Relaxed structures from a DFT study of ZnTe (F-43m) with Ga on 3.12% of the Zn sites (5.6×10²⁰ cm⁻³); periodic array of neutral dopants, at the undoped r2SCAN+rVV10 lattice

They can include metastable forms, forms that only their symmetry keeps from distorting, and reference structures, such as a clean host or a free molecule. Many lattices were held, and may come from another functional.

A doped cell (1 Ga, 32 Te and 31 Zn atoms, net moment 0.9 μB), relaxed in r2SCAN on the undoped crystal's lattice:
64
Lattice="12.1628 0 0 0 12.1628 0 0 0 12.1628" pbc="T T T"
Zn 6.086 -0.001 0.007
Zn 9.103 3.061 0.009
Zn 6.076 6.073 0.008
Zn 12.159 6.083 0.006
Zn 3.066 9.097 0.002
Ga 12.154 12.156 0.015
Te 7.604 1.519 1.526
Te 4.568 4.566 1.53
Te 10.643 4.56 1.526
Te 1.522 7.6 1.523
Te 7.588 7.587 1.524
Te 4.563 10.64 1.522
Te 1.594 1.593 1.587
Te 10.561 10.56 1.6
Zn 6.08 3.036 3.045
Zn 3.038 6.077 3.047
Zn 9.118 6.081 3.043
Zn 6.084 9.118 3.044
Zn 9.098 0.001 3.074
Zn 0.002 3.062 3.066
Zn 0.005 9.094 3.069
Zn 3.064 12.157 3.061
Te 4.57 1.521 4.574
Te 10.642 1.522 4.563
Te 1.523 4.57 4.58
Te 7.598 4.561 4.561
Te 4.56 7.6 4.562
Te 10.637 7.586 4.576
Te 1.52 10.644 4.562
Te 7.585 10.637 4.58
Zn -0.001 0.001 6.084
Zn 3.043 3.038 6.085
Zn 9.116 3.043 6.08
Zn 6.075 6.077 6.084
Zn 12.156 6.076 6.091
Zn 3.037 9.118 6.077
Zn 9.117 9.115 6.083
Zn 6.072 12.16 6.091
Te 1.522 1.518 7.604
Te 7.588 1.525 7.591
Te 4.559 4.559 7.606
Te 10.633 4.567 7.596
Te 1.52 7.592 7.59
Te 7.599 7.596 7.604
Te 4.567 10.631 7.594
Te 10.638 10.642 7.6
Zn 3.066 0.001 9.103
Zn 9.1 0.002 9.099
Zn 6.081 3.042 9.125
Zn 0.008 3.063 9.1
Zn 3.039 6.087 9.119
Zn 9.116 6.076 9.128
Zn 6.084 9.118 9.123
Zn 12.154 9.101 9.098
Te 4.565 1.518 10.645
Te 10.576 1.59 10.575
Te 1.519 4.567 10.642
Te 7.589 4.568 10.646
Te 4.574 7.588 10.64
Te 10.641 7.598 10.642
Te 1.587 10.573 10.577
Te 7.601 10.645 10.64
Zn 3.064 3.067 12.15
Zn 9.094 9.094 12.152
